Simulation summary

When unstrained LaIrSi3 (I4mm) is measured, the band gap is 0 eV (a metal, no gap). Calculations on LaIrSi3 [I4mm, no. 107] ((110)-plane biaxial strain: -0.75%) with SCAN yield a calculated energy band gap of 0.0 eV.
Experiment gives InS (β, orthorhombic, Pnnm) a band gap of 2.07 eV (indirect). Calculations on InS [P63/mmc] (started as P63/mmc) with HSE06 yield a calculated energy band gap of 1.7 eV.
Calculations on IrCS4 [P21/c] (-0.75% uniaxial strain along [100]) with PBE yield a calculated energy band gap of 0.0 eV.
In the lab, SiC (P63mc) shows a band gap of 3.2 eV (2H). With GW (G0W0@PBE), we obtain for 2H-SiC a calculated energy band gap of 3.1 eV.
With rSCAN, we obtain for ScInAl2N4 [P3m1, no. 156] ((11-20)-plane biaxial strain: -1.5%) a calculated energy band gap of 2.2 eV.
In experiments on BC2N (phase not stated), the band gap is 2.0 eV. Calculations on BC2N [P2221, no. 17] with HSE06@PBE yield a calculated energy band gap of 3.4 eV.
Calculations on VSnTe4 [P3m1, no. 156] (non-spin-polarized) with r2SCAN yield a calculated energy band gap of 0.0 eV.
With HSEsol, we obtain for an atomically thin sheet of ZrSe2 a calculated energy band gap of 1.0 eV.
Calculations on WMoSe2Te2 [P-6m2, no. 187] (+1.5% (0001) biaxial strain, out-of-plane dimension fixed) with GW (G0W0@PBE) (remark: doubtful: the step to a band edge, which was taken from another method's bands, may not hold here) yield a calculated energy band gap of 0.7 eV.
With PBE0@PBE, we obtain for HfSnSi2O8 [P2, no. 3] ((010)-plane biaxial strain: +1%) a calculated energy band gap of 5.8 eV.
Calculations on Cd6S3Se2Te [Cm] (-0.8% uniaxial strain along [010]) with PBEsol yield a calculated energy band gap of 0.3 eV.
When unstrained HfS2 (1T octahedral layered, P-3m1) is measured, the band gap is 1.96 eV. With GLLB-SC, we obtain for 1T-HfS2 [P-3m1] (-1.5% biaxial strain in the (0001) plane, other dimensions held) a calculated energy band gap of 1.6 eV.